Computed values

SnB4O7 (space group P2/c) was studied in DFT-HSE06, where its theoretical minimum direct band gap equals 4.14 eV.

Within DFT-r2SCAN, K2 O7 Ti3 (space group P2₁/m, #11) is found to have a ΔE_f of -3.0 eV per atom.

Al1 As2 Cs6 Li5 Se2 Te2 (space group Pccm, #49) was studied in DFT-HSE06, where its theoretical energy gap equals 2.4 eV.

Within the study of adsorption in HSE06 (starting from r2SCAN's structures), the (001) face of Ag6 Al2 Ni1 (space group I4/mmm, #139) is found to have an oxygen adsorption energy calculated with the HSE06 hybrid functional of 1.25 eV.

Cs1 K1 O1 (space group P2₁3, #198) was studied in r2SCAN+rVV10, where its average volume per atom equals 26 A^3/atom.

Within DFT-r2SCAN, the (10-1) face of Al1 Fe2 Pt3 (space group P2₁/m, #11) is found to have a surface energy per unit area of 2.0 J m-2.

Within r2SCAN+rVV10, Sb4As2Te2Se (space group P-3m1) is found to have a bulk modulus K of 33 GPa.

The (01-12) face of Cu1 Ge1 H1 Pr1 (space group P-3m1, #164) was studied in the study of adsorption in HSE06+D4 (starting from r2SCAN's structures), where its energy of adsorption of hydrogen from D4-corrected HSE06 equals -0.51 eV, its energy of adsorption of sulfur from D4-corrected HSE06 equals -1.93 eV and its E_ads(H) − E_ads(S) (HSE06+D4) equals 1.42 eV.

The (130) face of C2 Cr2 V1 (space group Cmcm, #63) (sites: 1) was studied in RPA, on RPBE's structures, where its E_ads(H) from the RPA equals -0.46 eV.

Within DFT-r2SCAN, Au1 Rh1 Sn2 (space group P2₁/m, #11) is found to have a D_calc of 11.23 g/cc, a signed distance to the hull of all other phases (positive above) of 149 meV per atom, a cohesive energy per atom of 4.03 eV per atom and a DOS at the Fermi level of 0.44 per eV per atom.

orthorhombic LiMgN was studied in DFT-r2SCAN, where its average volume per atom equals 10 A^3/atom.

Sr4V3O10 (space group I4/mmm) was studied in DFT-r2SCAN, where its bulk modulus K equals 169 GPa.

Hf3 O12 Sc4 (space group P-1, #2) was studied in DFT-r2SCAN, where its D_calc equals 6.83 g/cc, its signed distance to the hull of all other phases (positive above) equals 16 meV per atom and its cohesive energy per atom equals 7.46 eV per atom.

Al8 K1 Li1 Pt4 (space group R-3m, #166) was studied in DFT-r2SCAN, where its bulk modulus K equals 73 GPa.

Al25 Co21 Cu6 Ge2 (space group Pmmm, #47) was studied in DFT-r2SCAN, where its shear modulus of elasticity equals 104 GPa and its Young's modulus of elasticity equals 259 GPa.

Within a fit to the RPA's screening (on r2SCAN's bands), S1 Sn1 (space group Pca2₁, #29) is found to have a screening parameter μ of 1.19 Å⁻¹.

Ca3 Cr2 O7 Sr2 (space group Immm, #71) was studied in DFT-HSE06, where its theoretical minimum direct band gap equals 2.64 eV.

Within r2SCAN+U, Ba3 Fe2 O8 (space group C2/m, #12) is found to have a theoretical minimum direct band gap of 0.68 eV.

Within DFT-r2SCAN, the (010) face of Gd1 Li2 N1 O3 Si1 (space group Cm, #8) is found to have a surface energy per unit area of 1.4 J m-2.

Experiment gives Ba1 Bi1 O3 (C2/m) a volume of 16.51 Å³/atom (diffraction). Ba1 Bi1 O3 (space group Pm, #6) was studied in DFT-r2SCAN, where its average volume per atom equals 17 A^3/atom.

The H interstitial in Cs1 Mo3 Te3 (space group P6₃/m, #176) was studied in r2SCAN+rVV10, where its lattice volume expansion due to a single hydrogen interstitial equals 1.8 Å³ and its ΔM_tot of the cell on adding one H atom equals 0.00 μB.

Within DFT-r2SCAN, Cd2 N3 Ti4 (space group P6₃mc, #186) is found to have a magnetization M of 0.0 μB/atom.

O5 Sr6 (space group P-1, #2) was studied in r2SCAN+rVV10, where its shear modulus of elasticity equals 48 GPa and its Young's modulus of elasticity equals 118 GPa.

The (001) surface of RhBiSb (space group P21/c) was studied in DFT-r2SCAN, where its surface energy per unit area equals 0.9 J m-2.